DFT results

r²SCAN run on intermetallic AgHf2Ti (space group P4/mmm) finished: formation energy from the elements = -0.02 eV atom⁻¹
HSE06 run on silver thallium telluride (AgTlTe) (space group P-6m2) (remark: doubtful: it includes the strain energy of another functional's geometry) finished: formation energy from the elements = -0.27 eV atom⁻¹ [experiment: AgTlTe (Pnma): formation enthalpy = -0.217 eV/atom (298 K, EMF)]
HLE17 run on SrPbTeO6 (space group P312), +3% shear strain between [0001] and [11-20] finished: theoretical band gap Eg = 2.26 eV
HSEsol run on strontium cobalt germanide (SrCo2Ge2) (space group Fmmm) finished: theoretical band gap Eg = 0.00 eV